[HSE06] ordered PdGe0.5Si0.5 (No. 4), fixed Ni2GeSi cell: density of states within about 0.2 eV of the Fermi energy = 0.188 states/eV per atom
[PET-OMat-S (machine-learned potential)] Ni3MnHf2 (No. 166): modulus of rigidity (Hill average) = 63.59 GPa, E_Hill = 166.5 GPa, stiffness matrix element C11 = 235.0 GPa, stiffness matrix element C12 = 82.39 GPa, stiffness matrix element C13 = 104.8 GPa, stiffness matrix element C33 = 260.7 GPa
[GW (G₀W₀@HSE06)] N (No. 63), at 1.5 gigapascals: calculated Eg = 13.4 eV; vs experiment: N2 (Pa-3): optical gap 8.5 eV (film, 6 K, VUV absorption)
[BEEF-vdW] Cu6Pt5Ni3Co2 (No. 1), P1 ordering, 47% unlike pairs (remark: doubtful: it includes the strain energy of another functional's geometry): formation enthalpy = 0.0 eV atom⁻¹
[HSE06+D3] C18H12N4 (No. 2), at 2 gigapascals: largest H–ligand distance in the first coordination shell = 1.091 Å, (V − V0)/V0 = -12.28 %
[PBEsol] Zr6GeSb2 (No. 189), P-62m ordering, 50% unlike pairs: atomic volume = 21 Å^3/atom
[HSE06] TlCuSeS (No. 81): calculated Eg = 0.0 eV
[HSE06] Hf6CoSe2 (P-62m): softest optical mode frequency at q = 0 (negative if unstable) = 89.96 cm-1
[r2SCAN] Ga6Ni5Mn (No. 71) (remark: not the ground state; doubtful: it relaxed to a cell whose proportions differ from the given one's by over 8%): formation enthalpy = -0.3 eV atom⁻¹
[optB88-vdW] AgMoBa2O6 (No. 12): density of states within about 0.2 eV of the Fermi energy = 0.371 states/eV per atom
[DD-r2SCANH] HfGa2MgO6 (No. 146): calculated Eg = 6.5 eV
[r2SCAN] ordered Zr0.5Ti0.5Si2 (No. 2), applied [100]–[010] shear of +3%: density of states within about 0.4 eV of the Fermi energy = 0.290 states/eV per atom, strain energy = 4.429 meV atom⁻¹, τ = 2.958 GPa
[GW (G₀W₀@PBE)] delafossite YCuO2 (R-3m), +2.4% biaxial strain in the (10-10) plane: calculated Eg = 3.7 eV; vs experiment: unstrained YCuO2 (phase not stated): optical gap 3.5 eV
[vdW-DF3-opt1] ordered RhAl0.625Ga0.375 (No. 1), P1 ordering, 50% unlike pairs (remark: doubtful: it includes the strain energy of another functional's geometry): total energy with respect to the P1 configuration with 58% unlike-atom pairs = -0.501 meV atom⁻¹
[r2SCAN] CaFeO2 (P4/mmm), at 4 GPa (remark: doubtful): density of states within about 0.2 eV of the Fermi energy = 0.296 states/eV per atom, mean Fermi velocity ⟨vF⟩ = 3.852 10⁵ m/s
[HSE06] Y6Cu2ZnAg3 (I4mm): formation enthalpy = -0.3 eV atom⁻¹